Simulation summary

A (100) slab of β-GaAlO$_3$ was studied in r2SCAN+rVV10, where its ionization energy equals 7.4 eV.
Within r2SCAN, a (001) slab of Ca$_4$Zr$_3$O$_{10}$ (Pbca) is found to have an ionization energy of 4.9 eV.
A (100) slab of lead titanate (Amm2) was studied in r2SCAN, where its ionization energy equals 5.7 eV. When PbTiO3 (P4mm) is measured, the ionisation energy is 6.9 eV (valence band maximum relative to vacuum).
The (001) surface of KCu3S2 (C2/m) was studied in r2SCAN+rVV10, where its ionization energy equals 1.6 eV.
Within r2SCAN+rVV10, a (110) slab of cubic perovskite strontium titanate is found to have an ionization energy of 6.4 eV. Experiment gives SrTiO3 (cubic perovskite, Pm-3m) an ionisation energy of 7.5 eV ((001) face, photoelectron spectroscopy).
Within r2SCAN, a (010) slab of Tl$_6$Te$_3$S (P2$_1$/c) is found to have an ionization energy of 4.5 eV.
The (0001) surface of Na2Pb(BO3)2 (R-3) was studied in r2SCAN, where its ionization energy equals 4.2 eV.
A (001) slab of AlSiP$_3$ (Pnma) was studied in r2SCAN, where its ionization energy equals 5.3 eV.